First-principles data

| formula | space group | system | experiment | theory | calculated band gap [eV] |
|---|---|---|---|---|---|
| CeCo3Al6 | #51 | - | - | r2SCAN | 0.00 |
| K2Fe3O2F7 | C2 | - | - | r²SCAN+U | 2.97 |
| rubidium tungstate | #12 | - | - | HSEsol | 6.14 |
| BSO4F | Cc | start: r²SCAN | - | GW (G0W0 from r²SCAN) | 11.02 |
| AgBiSBr2 | #63 | - | - | HSE06 | 1.32 |
| RbBa2F5 | #160 | - | - | HSE06 | 7.69 |
| cesium periodate | #88 | - | - | G0W0 with spin-orbit coupling | 6.27 |
| Na3GaTiO5 | #33 | - | - | r²SCANh | 4.73 |
| Ca2V3S5 | #84 | - | - | r2SCAN | 1.29 |
| orthorhombic InS | Pnnm | - | band gap 1.9 eV (single crystal, 300 K, optical measurements) | HSE06 | 1.81 |
| Ba2CaI3Br3 | #143 | - | - | r²SCAN+rVV10 | 4.21 |
| Sc2S3-type lutetium(III) selenide | - | - | - | PBEsol | 0.98 |